Computed values

formula  symmetry  case  measured  theory  remark  result
BiOF (bismuth oxide fluoride)  P213  -  BiOF (P4/nmm): volume = 14.57 Å³/atom (diffraction)  r²SCAN  -  average volume per atom 16.7 Å^3/atom
CoRhSi  Cmcm  -  -  r²SCAN  -  calculated density 8.66 g/cc; E_coh 5.49 eV atom⁻¹; electronic DOS g(E_F) 0.546 per eV per atom
InReS3  P-31m  -  -  r2SCAN+rVV10  -  total magnetic moment per atom 0.23 μ_B/atom
RhSCl  P63mc  light: 405, lifetime: 1, gap: HSE06, bands: semilocal  -  a photovoltaic cell's simulation (drift-diffusion, with HSE06's gap and AMSET on r2SCAN's bands)  -  power conversion efficiency under 405 nm laser illumination 57.4 %; open-circuit voltage (V_OC) at a laser wavelength of 405 nm 1.98 V; short-circuit responsivity under a 405 nm laser 324 mA/W; fill factor (FF) under a 405 nm laser 89 %
BaMg2Sb2  P-3m1  -  -  r2SCAN+rVV10  -  compression modulus 41 GPa
ZrSi2N4  I-4  -  -  r²SCAN  -  calculated band gap 3.00 eV
P3N5 (phosphorus(V) nitride)  Pnnm  -  P3N5 (Imm2): volume = 9.25 Å³/atom (diffraction)  r²SCAN  -  average volume per atom 9.5 Å^3/atom
Ge2N  I-4  -  -  r²SCAN  -  total magnetic moment per atom 0.00 μ_B/atom
SnVO3F  C2/m  -  -  r2SCAN+rVV10  -  calculated density 6.13 g/cc; formation energy ΔE_cp relative to the most competing phases 189 meV/atom; E_coh 5.27 eV atom⁻¹
YRhZnSi  I4/mmm  -  -  r²SCAN  -  calculated band gap 0.00 eV
Zn2Ti2O5  C2/m  -  -  r2SCAN+U  -  formation enthalpy -2.49 eV atom⁻¹
Cd2Ga3P3Se2  Cmc21  -  -  r2SCAN+rVV10  -  calculated minimum direct energy gap 0.37 eV
FeCuAsI  P21/m  -  -  r2SCAN+rVV10  -  total magnetic moment per atom 0.00 μ_B/atom
CaCoN  P42/mmc  -  -  r²SCAN  -  formation enthalpy -0.71 eV atom⁻¹
Ca2SnS4  Pbam  (001) surface  -  r2SCAN+rVV10  -  specific surface energy 0.67 J/m²
MnV11N6H2  Pm  -  -  r²SCAN  -  shear modulus 152 GPa; modulus of elasticity 381 GPa
Bi6IrO12  P-1  -  -  r²SCAN  -  calculated density 9.65 g/cc; formation energy ΔE_cp relative to the most competing phases 22 meV/atom; E_coh 4.06 eV atom⁻¹
NaCd2AuS4  Cmmm  -  -  r2SCANh  -  calculated minimum direct energy gap 0.95 eV; calculated density 5.69 g/cc; formation energy ΔE_cp relative to the most competing phases 135 meV/atom
Ni3CuGe3Si  Pm  -  -  r2SCAN+rVV10  -  compression modulus 140 GPa
WFe5B2  I4/mcm  (001) surface  -  r²SCAN  -  WF 3.87 eV
Ga2SiTe5  P21  -  -  r2SCAN+rVV10  -  formation enthalpy -0.24 eV atom⁻¹
Fe3Cr2O6  P-1  -  -  r2SCAN+U  -  compression modulus 149 GPa
La2SbO5  P21/c  no spin  -  r2SCAN+rVV10  -  calculated density 6.41 g/cc; E_coh 6.16 eV atom⁻¹
LiLa2V3O6(CO3)2  P-1  -  -  r²SCAN  the magnetic order is undecided  total magnetic moment per atom 0.10 μ_B/atom
LiCr4Se5(001)  I4/m  -  -  r2SCAN+rVV10  -  specific surface energy 0.56 J/m²
CaFeIn  P4mm  -  -  r²SCAN  -  formation enthalpy -0.21 eV atom⁻¹
NiTe (nickel monotelluride)  R3m  -  -  r2SCAN+rVV10  -  calculated band gap 0.00 eV
Ra2Ba3AuSb3(0001)  P63/mcm  -  -  r²SCAN  -  ionisation energy 2.62 eV
alpha-PbO2-type GeO2  Pbcn  -  GeO2 (rutile, P42/mnm): band gap = 4.6 eV  r2SCAN+U  -  calculated band gap 2.81 eV
ZnSc2S4  Fd-3m  -  band gap = 2.1 eV (powder, 300 K, optical)  HSE06  -  calculated band gap 1.57 eV
Ni2Cu3Bi3  Cmcm  -  -  r2SCAN+rVV10  -  total magnetic moment per atom 0.00 μ_B/atom
PbMnZrO5  P4/nmm  -  -  r2SCAN+U+rVV10  -  calculated density 6.14 g/cc; formation energy ΔE_cp relative to the most competing phases 219 meV/atom